Compound	Space group	Functional	Remark	Energy of formation [eV/atom]	lab value
Mg1 Zn2 Zr1	Amm2	HSE06	doubtful: it includes the strain energy of another functional's geometry	-0.1	-
CsNaAg2Te2	P-3m1	r2SCAN	-	-0.7	-
Co1 Cu4 Fe1 Ta2	Cmmm	PET-OMat-S (machine-learned potential)	-	0.0	-
Ag1 Ga1 Te2	I-42d	PBEsol	-	-0.2	formation enthalpy -140.2 kJ/mol, or -0.3633 eV/atom
Hf4Nb4MgIn	Cmmm	PBEsol	-	-0.1	-
Ag2 Au4 Y1	I4/mmm	r²SCAN+SOC	-	-0.4	-
Al1 Mg1 Ni1 Pd1	I4/mmm	PET-OMat-S (machine-learned potential)	-	-0.6	-
Cs1 La1 Te3 Zn1	Cmcm	PBEsol	-	-1.1	-
Ag1 Cu5	P-62m	PBEsol+D3(BJ)	-	0.1	-
Pb1 Se2 Sn3 Te2	Fmm2	WC	-	-0.4	-
BaAu4Sb	F-43m	optB88-vdW	-	-0.4	-
Ca1 Ga2 Si2	P-3m1	PBEsol	-	-0.2	-
Hf3CN2	Immm	SCAN	doubtful: it includes the strain energy of another functional's geometry	-1.7	-
Ni2CuAl	I-4m2	BEEF-vdW	-	-0.3	Ni2CuAl (alloy, Pm-3m): formation enthalpy -155.6 kJ/mol (high-temperature direct reaction calorimetry)
N6 Nb5 Zr1	R32	SevenNet-l3i5 (machine-learned potential)	-	-1.2	-
SrCo2Al3	P6/mmm	AM05	-	-0.2	-